DFT results

hybrid DFT (HSE06) run on Sr2Se3 [P-1] finished: calculated band gap = 1.94 eV
PBEsol+D3(BJ) run on Rb5AgAs2 [R-3m] finished: calculated band gap = 0.73 eV
TASK run on orthorhombic SnSSe [Ima2, no. 46], Ima2 site ordering, fraction of unlike pairs = 71% finished: calculated band gap = 2.52 eV [experiment: SnSSe (alloy, P-3m1): band gap = 1.59 eV (nanostructure, diffuse reflectance)]
DSH run on orthorhombic AlIn₃ScN₅ [Imm2, no. 44] finished: calculated band gap = 1.78 eV